Computed values

We ran DFT-PBEsol on Al<sub>3</sub>BNP<sub>3</sub> in Amm2 (remark: doubtful) and found that its Hill shear modulus is 68.79 GPa, its Hill Young's modulus E<sub>H</sub> is 173.1 GPa, its Poisson's ratio (Hill) is 0.258, its empirical-model Hv is 10.39 GPa, its aggregate compressional wave velocity V<sub>P</sub> is 8.882 km/s and its speed of sound (shear waves, polycrystal) is 5.070 km/s.

We ran PET-OMat-S (machine-learned potential) on Sc<sub>3</sub>GaIn<sub>2</sub>N<sub>6</sub> in Pm and found that its Hill shear modulus is 78.26 GPa, its Hill Young's modulus E<sub>H</sub> is 200.7 GPa, its highest phonon frequency at q = 0 for the cell used in the calculation is 609.2 1/cm, its Poisson's ratio (Hill) is 0.282, its aggregate compressional wave velocity V<sub>P</sub> is 6.513 km/s and its speed of sound (shear waves, polycrystal) is 3.588 km/s.

When Cd<sub>3</sub>Hg<sub>2</sub>ZnTe<sub>6</sub> in P3m1 is calculated with PET-OMat-S (machine-learned potential), the Hill shear modulus is 13.64 GPa, the Hill Young's modulus E<sub>H</sub> is 36.10 GPa, the elastic stiffness c11 is 52.91 GPa, the elastic stiffness c12 is 27.49 GPa, the elastic stiffness c13 is 21.10 GPa and the elastic stiffness c33 is 61.77 GPa.

When Rh<sub>3</sub>Co<sub>7</sub> in P3m1 is calculated with SevenNet-l3i5 (machine-learned potential), the Hill shear modulus is 68.15 GPa, the Hill Young's modulus E<sub>H</sub> is 182.5 GPa, the elastic stiffness c11 is 292.1 GPa, the elastic stiffness c12 is 164.4 GPa, the elastic stiffness c13 is 118.2 GPa and the elastic stiffness c33 is 314.4 GPa.

We ran rigid-ion Morse (force field) on CoNiTiSnO6 in R3 and found that its Hill shear modulus is 71.59 GPa, its Hill Young's modulus E<sub>H</sub> is 186.3 GPa, its elastic stiffness c11 is 306.8 GPa, its elastic stiffness c12 is 122.1 GPa, its elastic stiffness c13 is 80.55 GPa and its elastic stiffness c33 is 244.1 GPa.

When MgFeF<sub>4</sub> in Cmmm is calculated with DFT (r2SCAN), the Hill shear modulus is 36.82 GPa, the Hill Young's modulus E<sub>H</sub> is 99.38 GPa and the largest atomic spin magnetic moment is 3.443 Bohr magnetons.

When SrCa<sub>2</sub>F<sub>6</sub> in I4/mmm is calculated with DFT-PBEsol, the Hill shear modulus is 37.83 GPa, the Hill Young's modulus E<sub>H</sub> is 98.35 GPa, the elastic stiffness c11 is 128.2 GPa, the elastic stiffness c12 is 66.25 GPa and the elastic stiffness c13 is 48.53 GPa.

We ran SevenNet-l3i5 (machine-learned potential) on ordered In<sub>0.5</sub>Ga<sub>0.5</sub>AlO<sub>3</sub> in Cm and found that its Hill shear modulus is 64.09 GPa, its Hill Young's modulus E<sub>H</sub> is 168.4 GPa, its highest phonon frequency at q = 0 for the cell used in the calculation is 721.3 1/cm, its Poisson's ratio (Hill) is 0.314, its aggregate compressional wave velocity V<sub>P</sub> is 6.893 km/s and its speed of sound (shear waves, polycrystal) is 3.589 km/s.

When ordered AgAlSe<sub>1.5</sub>S<sub>0.5</sub> in C2 is calculated with MACE-MPA-0 (machine-learned potential), the Hill shear modulus is 16.44 GPa, the Hill Young's modulus E<sub>H</sub> is 44.60 GPa, the highest phonon frequency at q = 0 for the cell used in the calculation is 386.3 1/cm, the formation energy referenced to the I-42d phases of AgAlSe<sub>2</sub> and AgAlS<sub>2</sub> is 6.803 meV/atom, the Poisson's ratio (Hill) is 0.356 and the aggregate compressional wave velocity V<sub>P</sub> is 4.018 km/s.

We ran PET-OMat-S (machine-learned potential) on ZrPtGe<sub>2</sub> in Pmn2<sub>1</sub> and found that its Hill shear modulus is 27.76 GPa and its Hill Young's modulus E<sub>H</sub> is 77.02 GPa.

We ran MACE-MPA-0 (machine-learned potential) on CoNi2Cu3 in Pmmm and found that its Hill shear modulus is 75.18 GPa, its Hill Young's modulus E<sub>H</sub> is 196.6 GPa, its Poisson's ratio (Hill) is 0.307, its aggregate compressional wave velocity V<sub>P</sub> is 5.513 km/s, its speed of sound (shear waves, polycrystal) is 2.908 km/s and its Debye temperature from elastic wave velocities is 429.8 K.

We ran PET-OMat-S (machine-learned potential) on CoAuInBi in Pmn2<sub>1</sub> (remark: doubtful: it relaxed to a cell whose proportions differ from the given one's by over 8%) and found that its Hill shear modulus is 21.49 GPa, its Hill Young's modulus E<sub>H</sub> is 58.75 GPa, its Poisson's ratio (Hill) is 0.367, its aggregate compressional wave velocity V<sub>P</sub> is 2.996 km/s, its speed of sound (shear waves, polycrystal) is 1.373 km/s and its Debye temperature from elastic wave velocities is 166.7 K.

We ran DFT (r2SCAN) on ordered TaNSe<sub>0.5</sub>S<sub>0.5</sub> in P4mm and found that its Hill shear modulus is 64.80 GPa, its Hill Young's modulus E<sub>H</sub> is 175.9 GPa, its formation energy referenced to the P4/nmm phases of TaNS and TaNSe is 9.029 meV/atom, its Poisson's ratio (Hill) is 0.358, its aggregate compressional wave velocity V<sub>P</sub> is 5.311 km/s and its speed of sound (shear waves, polycrystal) is 2.500 km/s.

We ran MEAM (force field) on PdNi<sub>2</sub> in P-3m1 and found that its Hill shear modulus is 72.11 GPa, its Hill Young's modulus E<sub>H</sub> is 191.7 GPa, its elastic stiffness c11 is 308.5 GPa, its elastic stiffness c12 is 142.2 GPa, its elastic stiffness c13 is 118.2 GPa and its elastic stiffness c33 is 311.1 GPa.

When SnGe<sub>4</sub>Si in Imm2 is calculated with PET-OMat-S (machine-learned potential), the Hill shear modulus is 37.03 GPa, the Hill Young's modulus E<sub>H</sub> is 90.43 GPa, the Poisson's ratio (Hill) is 0.221, the empirical-model Hv is 5.591 GPa, the aggregate compressional wave velocity V<sub>P</sub> is 4.644 km/s and the speed of sound (shear waves, polycrystal) is 2.779 km/s.

We ran PET-OMat-S+D3(BJ) (machine-learned potential) on silver tetrachloroaluminate (AgAlCl<sub>4</sub>) in C2/m and found that its Hill shear modulus is 7.94 GPa, its Hill Young's modulus E<sub>H</sub> is 21.16 GPa and its Poisson's ratio (Hill) is 0.332.

We ran DFT-PBEsol on ordered Sc<sub>0.25</sub>In<sub>0.75</sub>N in Pm-3m and found that its Hill shear modulus is 108.6 GPa, its Hill Young's modulus E<sub>H</sub> is 272.5 GPa, its formation energy referenced to the Fm-3m phases of ScN and InN is 58.35 meV/atom, its Poisson's ratio (Hill) is 0.255, its aggregate compressional wave velocity V<sub>P</sub> is 6.612 km/s and its speed of sound (shear waves, polycrystal) is 3.792 km/s.

We ran PET-MAD-S 1.6 (machine-learned potential) on BaRh<sub>2</sub>AsP in I4mm and found that its Hill shear modulus is 39.55 GPa, its Hill Young's modulus E<sub>H</sub> is 101.0 GPa, its elastic stiffness c11 is 155.6 GPa, its elastic stiffness c12 is 44.80 GPa, its elastic stiffness c13 is 44.68 GPa and its elastic stiffness c33 is 106.9 GPa.

When In6N5P in P3m1 is calculated with PET-OMat-S (machine-learned potential), the Hill shear modulus is 42.22 GPa, the Hill Young's modulus E<sub>H</sub> is 111.4 GPa, the elastic stiffness c11 is 160.2 GPa, the elastic stiffness c12 is 76.64 GPa, the elastic stiffness c13 is 66.47 GPa and the elastic stiffness c33 is 183.4 GPa.

When ordered TiVGe<sub>0.5</sub>Si<sub>3.5</sub> in C2 is calculated with SevenNet-0 (machine-learned potential), the Hill shear modulus is 57.60 GPa, the Hill Young's modulus E<sub>H</sub> is 154.2 GPa and the Poisson's ratio (Hill) is 0.338.

When ordered In<sub>0.25</sub>Ga<sub>0.5</sub>Al<sub>0.25</sub>Sb in Ima2 is calculated with PET-MAD-S 1.6 (machine-learned potential), the Hill shear modulus is 24.72 GPa, the Hill Young's modulus E<sub>H</sub> is 63.01 GPa, the highest phonon frequency at q = 0 for the cell used in the calculation is 309.1 1/cm, the formation energy referenced to the Amm2 phases of Ga<sub>3</sub>AlSb<sub>4</sub> and In<sub>3</sub>AlSb<sub>4</sub> is 10.72 meV/atom, the Poisson's ratio (Hill) is 0.274 and the empirical-model Hv is 3.733 GPa.

We ran EAM (force field) on Pt in Fm-3m and found that its Hill shear modulus is 62.13 GPa, its Hill Young's modulus E<sub>H</sub> is 173.6 GPa, its elastic stiffness c11 is 341.8 GPa, its elastic stiffness c12 is 250.0 GPa, its elastic stiffness c44 is 76.08 GPa and its Poisson's ratio (Hill) is 0.397. When Pt (Fm-3m) is measured, the shear modulus is 64 GPa (approximate, depends on sample preparation), the Young's modulus is 167 GPa (293 K), the C11 is 347 GPa (cubic, single crystal, 298 K), the C12 is 254 GPa (extrapolated to 0 K), the C44 is 76.5 GPa (fcc) and the Poisson's ratio is 0.38 (fcc, commercial purity).

We ran SevenNet-l3i5 (machine-learned potential) on ScTaGe4 in F222 and found that its Hill shear modulus is 56.09 GPa and its Hill Young's modulus E<sub>H</sub> is 144.4 GPa.

When Fe<sub>5</sub>Rh<sub>4</sub>Co in P4/m is calculated with MACE-MPA-0 (machine-learned potential), the Hill shear modulus is 71.40 GPa, the Hill Young's modulus E<sub>H</sub> is 191.7 GPa, the elastic stiffness c11 is 304.3 GPa, the elastic stiffness c12 is 130.5 GPa, the elastic stiffness c13 is 177.2 GPa and the elastic stiffness c33 is 249.5 GPa.